Simulation summary

We ran HSE06+BSE on Cd2Zr3O8 (C2/m, monoclinic) and found that its real part of the complex refractive index at 589 nm with excitonic effects is 2.178.
When Ba2CaSe3 (P-3m1, trigonal) (lattice parameters set to Ba2CaS3 values) is calculated with HSE06+BSE, the real part of the complex refractive index at 589 nm with excitonic effects is 2.716.
We ran HSE06+BSE on MgGa4O7 (C2/c) and found that its real part of the complex refractive index at 589 nm with excitonic effects is 1.897.
We ran HSE06+BSE on K2ZnGeO4 (I-4, tetragonal) and found that its real part of the complex refractive index at 589 nm with excitonic effects is 1.833.
When ilmenite-type MgGeO3 (R-3) is calculated with HSE06+BSE, the real part of the complex refractive index at 589 nm with excitonic effects is 1.904. As measured, MgGeO3 (phase not stated) has a refractive index of 1.741 (at 589 nm, least principal value).
When chalcopyrite beryllium silicon nitride (I-42d, tetragonal) (biaxially strained by +1% in the (110) plane) is calculated with HSE06+BSE, the real part of the complex refractive index at 589 nm with excitonic effects is 2.182.
We ran HSE06+BSE on MgLu2O4 (Cmce, orthorhombic) and found that its real part of the complex refractive index at 589 nm with excitonic effects is 2.092.
We ran HSE06+BSE on ordered ZnGa0.5Al1.5O4 (R-3m, rhombohedral) (biaxially strained by -1.2% in the (0001) plane) and found that its real part of the complex refractive index at 589 nm with excitonic effects is 1.875.
When rhombohedral LaGaO3 (R-3c) (+1.2% biaxial strain in the (0001) plane) is calculated with HSE06+BSE, the real part of the complex refractive index at 589 nm with excitonic effects is 2.189.
When ordered In0.5GaAl0.5O3 (R-3, rhombohedral) (at 2.5 GPa) is calculated with HSE06+BSE, the real part of the complex refractive index at 589 nm with excitonic effects is 1.991.
When Pb2ZrTiO6 (Cm) (-4.5% biaxial strain in the (010) plane, other dimensions held) is calculated with HSE06+BSE, the real part of the complex refractive index at 589 nm with excitonic effects is 2.680. Experimentally, PbZr0.5Ti0.5O3 (alloy, P4mm) has a refractive index of 2.54 (film, ellipsometry at 633 nm).
When ordered Sn0.5Ge0.5O2 (I-4m2, tetragonal) (biaxially strained by -1.6% in the (001) plane) is calculated with G0W0+BSE, the real part of the complex refractive index at 589 nm with excitonic effects is 1.925.
When SrBi2O6 (P-31m, trigonal) (at 9 GPa) is calculated with HSE06+BSE, the real part of the complex refractive index at 589 nm with excitonic effects is 2.251.
We ran G0W0+BSE on Ga2O3 (R-3) (on the lattice of Al2O3) and found that its real part of the complex refractive index at 589 nm with excitonic effects is 1.926. Experiment gives unstrained Ga2O3 (C2/m) a refractive index of 1.92 (at 589 nm).
We ran HSE06+BSE on calcium stannate (R-3, rhombohedral) (biaxially strained by -2% in the (0001) plane) and found that its real part of the complex refractive index at 589 nm with excitonic effects is 1.996.
We ran HSE06+BSE on ordered Ga0.25Al0.75N (P3m1, trigonal) (ε = +2.4% along [0001], all other strain components zero) and found that its real part of the complex refractive index at 589 nm with excitonic effects is 2.252.